Simulation summary

When MoTl2O6 in P-31m is calculated with vdW-DF-C09, the formation enthalpy is -1.2 eV per atom. We ran DFT-PBEsol on ordered CdSe0.25Te0.75 in R3m ((10-10) biaxial strain, ε = +3%) and found that its strain energy is 10.76 meV per atom and its average in-plane stress (tensile positive) is 1.823 GPa. When YSb3Te6 in Cm (at the lattice parameters of BiSb3Te6) is calculated with DFT (LDA) (remark: doubtful: the gap is so narrow that the bands may be inverted), the direction-averaged hole mass m_h (harmonic mean) is 0.157 mₑ. When NbWCo4 in P-6m2 is calculated with PET-OMat-S (machine-learned potential), the single-crystal elastic constant C44 is 76.70 GPa, the isotropic Poisson ratio (VRH) is 0.301, the polycrystalline P-wave velocity is 5.493 km/s, the polycrystalline transverse sound velocity is 2.931 km/s and the elastic Debye temperature θ_D is 421.6 K. We ran DFT (LDA) on ordered GaAs0.875P0.125 in P3m1 ((0001) biaxial strain, ε = -1.6%) and found that its strain energy is 6.798 meV per atom and its average in-plane stress (tensile positive) is -3.090 GPa. When hexagonal CrSi2 (uniaxially strained by +2.4% along [0001], zero transverse strain) is calculated with hybrid DFT (HSE06), the calculated min. direct gap is 1.652 eV. In experiments on unstrained CrSi2 (P6222), the smallest direct gap is 0.67 eV (optical absorption). When AgBiNb4O12 in P-1 is calculated with DFT-PBE, the conduction-band effective mass is 3.59 mₑ. When NaCl-type CdS is calculated with LDA (VWN), the calculated E_gap is 0.0 eV. In the lab, CdS (wurtzite, P63mc) shows a band gap of 2.41 eV (direct). When AlNiIrCu in R3m is calculated with SevenNet-l3i5 (machine-learned potential), the Voigt–Reuss–Hill shear modulus is 32.54 GPa, the Hill Young's modulus E_H is 92.49 GPa, the single-crystal elastic constant C11 is 322.0 GPa, the single-crystal elastic constant C12 is 193.9 GPa, the single-crystal elastic constant C13 is 113.0 GPa and the single-crystal elastic constant C33 is 293.4 GPa. We ran hybrid DFT (HSE06) on BN in F-43m and found that its calculated min. direct gap is 10.58 eV. When BN (hexagonal (layered), P63/mmc) is measured, the smallest direct gap is 6.42 eV (film, 300 K, photocurrent excitation spectroscopy). We ran PET-MAD-S 1.6 (machine-learned potential) on ordered AlP0.75As0.25 in Pmm2 (remark: without LO-TO splitting) and found that its top zone-centre optical mode is 434 cm⁻¹. We ran MACE-MPA-0 (machine-learned potential) on TaGaO4 in P3_121 (remark: without LO-TO splitting) and found that its top zone-centre optical mode is 894 cm⁻¹. When fluorite-type CuAl2 (at a pressure of 5 GPa) is calculated with PBE+D3, the density of states N(E) averaged over approximately E_F ± 0.2 eV is 0.273 states/eV per atom and the mean Fermi speed is 11.55 10⁵ m/s. We ran DFT-PBEsol on an atomically thin sheet of PbSe (remark: without LO-TO splitting) and found that its top zone-centre optical mode is 171 cm⁻¹. We ran DFT (r2SCAN) on ordered ZnS0.5Se0.5 in R-3m and found that its density ρ is 5.739 g/cc, its nearest-neighbor distance averaged over all atoms is 2.578 Å, its unit cell dimension a is 3.667 Å, its length of lattice vector c is 18.02 Å and its average of the 6 shortest interatomic distances from the Zn site is 2.596 Å. We ran DFT-PBE on ordered MgTe0.25Se0.75 in R3m and found that its V/N is 29 A^3/atom.